Benchmark for Yb (Fm-3m)

Young's modulus
- calculated, PET-OMat-S (machine-learned potential): 47.23 GPa
- calculated, GGA-PBEsol: 26.05 GPa
- calculated, r²SCAN: 14.74 GPa
- expt.: 23.9 GPa

Lattice constant a
- calculated, DFT-LDA: 4.915 Å
- calculated, rev-vdW-DF2: 5.106 Å
- calculated, r²SCAN: 5.185 Å
- calculated, AM05: 5.103 Å
- calculated, GGA-PBE: 5.224 Å
- calculated, LAK: 5.281 Å
- calculated, vdW-DF-cx: 5.066 Å
- calculated, optB86b-vdW: 5.098 Å
- calculated, GGA-PBEsol: 5.07 Å
- calculated, HSE: 5.601 Å
- calculated, optB88-vdW: 5.117 Å
- calculated, revPBE: 5.327 Å
- calculated, MS2: 5.056 Å
- calculated, PBE0: 5.51 Å
- expt.: 5.46 Å (fcc, 298 K)

C12
- calculated, r²SCAN: 13.87 GPa
- calculated, GGA-PBEsol: 14.82 GPa
- calculated, PET-OMat-S (machine-learned potential): 36.61 GPa
- expt.: 10.4 GPa (single crystal)

Longitudinal speed of sound
- calculated, r²SCAN: 2.1 km/s
- expt.: 1.8 km/s
- expt.: 1820 m/s, or 1.82 km/s (293 K)
- expt.: 1.94 km/s

Poisson's ratio
- calculated, r²SCAN: 0.27
- expt.: 0.207 (polycrystal, 295 K)

Volume
- calculated, GGA-PBE: 34.57 Å³/atom
- calculated, r²SCAN: 35.13 Å³/atom
- expt.: 41.28 Å³/atom (diffraction)

C44
- calculated, GGA-PBEsol: 21.05 GPa
- calculated, PET-OMat-S (machine-learned potential): 22.55 GPa
- calculated, r²SCAN: 10.71 GPa
- expt.: 17.7 GPa (single crystal)

Transverse speed of sound
- calculated, r²SCAN: 1.18 km/s
- expt.: 1.193 km/s (293 K)
- expt.: 1.12 km/s

Band gap
- calculated, r²SCAN: 0.00 eV
- calculated, LDA (VWN): 0.00 eV
- expt.: 0 eV (a metal, no gap)